Computed values

| Compound | Symmetry | Case | Theory | Result | experiment |
|---|---|---|---|---|---|
| RuCoAl | Cmcm | under biaxial strain of +1% in the (001) plane | SevenNet-0 (machine-learned potential) | E_strained − E_unstrained 2.192 meV/atom; average in-plane stress (σxx + σyy)/2 (tensile > 0) 2.698 GPa | - |
| KAuS₅ | Ibam | - | PBE | enthalpy of formation -0.35 eV atom⁻¹ | - |
| alpha-GaN | - | under biaxial strain of +3% in the (11-20) plane | LAK | cell volume per atom 12.3 Å3/atom | unstrained GaN (P63mc): volume = 11.52 Å³/atom (diffraction) |
| InAlGe | P6₃/mmc | - | PBEsol | volumetric mass density 5.438 g/cc; ⟨dNN⟩ 2.755 Å; cell length a 4.382 Å; length of lattice vector c 7.874 Å; average distance from the Al site to its 3 nearest neighbors 2.530 Å | - |